When monoclinic NiCo2Se4 (C2/m) is calculated with optB88-vdW, the density of states within about 0.2 eV of the Fermi level is 0.674 states/eV per atom.

When HfCoAl5 (P4/mmm) is calculated with HSE06, the density of states within about 0.2 eV of the Fermi level is 0.228 states/eV per atom.

We ran BEEF-vdW on MgFePd6 (I4mm) and found that its density of states within about 0.2 eV of the Fermi level is 0.858 states/eV per atom, its spin polarisation near the Fermi level is -35.77 % and its largest spin moment on one atom is 3.269 μB.

We ran HSE06 on Sc2CoGaGe (C2/m) (-4.5% uniaxial strain along [100], other dimensions held) and found that its density of states within about 0.2 eV of the Fermi level is 0.390 states/eV per atom.

When Sc3NiZn2 (P4/mmm) is calculated with vdW-DF-cx, the density of states within about 0.2 eV of the Fermi level is 0.758 states/eV per atom.

We ran PBEsol on Ru5Co (P2/m) (lattice fixed to that of Fe5Co) (remark: doubtful: a control may not isolate what it is meant to, or may not be quite as described) and found that its density of states within about 0.2 eV of the Fermi level is 1.289 states/eV per atom.

When Zr2Ru3PdSi2Ge (Amm2) is calculated with WC (remark: doubtful: the average over energy may be far from the value at the Fermi level itself, and can even change the other way), the density of states within about 0.2 eV of the Fermi level is 0.661 states/eV per atom.

When CoPtPdSi3 (P4mm) (at p = 15 GPa) is calculated with AM05, the density of states within about 0.2 eV of the Fermi level is 0.467 states/eV per atom.

We ran r2SCAN on cubic Laves phase YCo2 (Fd-3m) and found that its density of states within about 0.2 eV of the Fermi level is 0.964 states/eV per atom, its spin polarisation near the Fermi level is -71.14 % and its largest spin moment on one atom is 1.397 μB.

We ran LDA on Ta3Pt (Cmmm) (at p = 8 GPa) and found that its density of states within about 0.2 eV of the Fermi level is 0.934 states/eV per atom and its mean Fermi velocity is 4.085 10⁵ m/s.

We ran HSE06+D3(BJ) on A7 P (R-3m) (under uniaxial strain of -0.5% in the [1-100] direction) and found that its density of states within about 0.2 eV of the Fermi level is 0.116 states/eV per atom.

When Y2NiIn (P21/m) is calculated with PBEsol, the density of states within about 0.2 eV of the Fermi level is 0.600 states/eV per atom.

When Cr2Ir2C (R-3m) is calculated with r2SCAN, the density of states within about 0.2 eV of the Fermi level is 0.742 states/eV per atom.

When Mg2CoZn3 (R-3m) (under +3.6% shear between [11-20] and [1-100]) is calculated with HSE06, the density of states within about 0.2 eV of the Fermi level is 0.429 states/eV per atom, the energy relative to the unstrained cell is 2.653 meV/atom and the shear stress is 1.644 GPa.

When Y3Ir2AgIn3 (P-62m) (at p = 4 GPa) is calculated with r2SCAN, the density of states within about 0.2 eV of the Fermi level is 0.591 states/eV per atom.

We ran TPSS on In2AsSb (P4/nmm) (started as P4/nmm) (remark: doubtful) and found that its density of states within about 0.2 eV of the Fermi level is 0.342 states/eV per atom.

When BaZnPb2 (I4/mmm) is calculated with MS2, the density of states within about 0.2 eV of the Fermi level is 0.489 states/eV per atom.

We ran PBEsol on FeCo5Ga4 (P4/mmm) (+1.6% (100) biaxial strain, out-of-plane dimension fixed) and found that its density of states within about 0.2 eV of the Fermi level is 0.530 states/eV per atom, its spin polarisation near the Fermi level is 16.06 %, its largest spin moment on one atom is 2.799 μB and its mean in-plane stress, positive in tension is 6.409 GPa.

We ran PBEsol on Ru2O3 (C2/m) and found that its density of states within about 0.2 eV of the Fermi level is 0.436 states/eV per atom.

We ran r2SCAN on MgY2Ni4Si3 (P-4m2) and found that its density of states within about 0.2 eV of the Fermi level is 0.564 states/eV per atom.

When hcp Rb (P63/mmc) is calculated with vdW-DF, the density of states within about 0.2 eV of the Fermi level is 0.785 states/eV per atom, the mean Fermi velocity is 6.966 10⁵ m/s and the energy relative to the bcc structure is 26.33 meV/atom.

When NbSiSe (P4/nmm) is calculated with HSEsol, the density of states within about 0.2 eV of the Fermi level is 0.297 states/eV per atom.

We ran PBEsol on MnCu3Zn4 (P4/mmm) (+0.75% biaxial strain in the (100) plane) and found that its density of states within about 0.2 eV of the Fermi level is 0.348 states/eV per atom, its spin polarisation near the Fermi level is -18.69 %, its largest spin moment on one atom is 2.687 μB, its energy relative to the unstrained cell is 0.717 meV/atom and its mean in-plane stress, positive in tension is 1.433 GPa.

We ran r2SCAN on NiIn4Ag (P4/mmm) (+0.5% biaxial strain in the (001) plane) and found that its density of states within about 0.2 eV of the Fermi level is 0.403 states/eV per atom.

We ran PBEsol on Li4IrAuIn2 (P-6m2) (remark: doubtful) and found that its density of states within about 0.2 eV of the Fermi level is 0.397 states/eV per atom.

When Hf2Cu2GeSiAs2 (P-4m2) is calculated with r2SCAN, the density of states within about 0.2 eV of the Fermi level is 0.153 states/eV per atom, the shear modulus (Hill average) is 77.57 GPa, the Young's modulus (Hill average) is 194.7 GPa, the elastic constant C11 is 253.9 GPa, the elastic constant C12 is 81.92 GPa and the elastic constant C13 is 86.51 GPa.

When CeBiTe (P4/nmm) (under biaxial strain of -1.5% in the (100) plane) is calculated with HSE06, the density of states within about 0.2 eV of the Fermi level is 0.118 states/eV per atom, the spin polarisation near the Fermi level is 0.99 % and the largest spin moment on one atom is 0.982 μB.

We ran PBEsol on stannite Cu2MnSnS4 (uniaxial ε_[001] = +1%, ε⊥ = 0) and found that its density of states within about 0.2 eV of the Fermi level is 0.150 states/eV per atom, its spin polarisation near the Fermi level is 26.91 %, its largest spin moment on one atom is 4.009 μB, its energy relative to the unstrained cell is 0.442 meV/atom and its uniaxial stress, positive in tension is 0.928 GPa. Experimentally, unstrained Cu2MnSnS4 (I-42m) has an ordered moment of 4.28 μB (single crystal, for Mn, 2 K, single-crystal neutron diffraction).

When TiPt2Al (P4/mmm) (under biaxial strain of -1% in the (001) plane) is calculated with rev-vdW-DF2, the density of states within about 0.2 eV of the Fermi level is 0.660 states/eV per atom, the mean Fermi velocity is 3.738 10⁵ m/s, the energy relative to the unstrained cell is 1.776 meV/atom and the mean in-plane stress, positive in tension is -1.717 GPa.

When UCuP2 (I4/mmm) is calculated with r2SCAN, the density of states within about 0.2 eV of the Fermi level is 0.645 states/eV per atom, the spin polarisation near the Fermi level is 64.49 % and the largest spin moment on one atom is 2.006 μB.

When Heusler Co2MnGa (Fm-3m) is calculated with r2SCAN (remark: doubtful), the density of states within about 0.2 eV of the Fermi level is 0.690 states/eV per atom and the spin polarisation near the Fermi level is 12.96 %.

We ran MVS on LaIrFeB2 (I-4m2) (lattice fixed to that of ScIrFeB2) and found that its density of states within about 0.2 eV of the Fermi level is 0.636 states/eV per atom.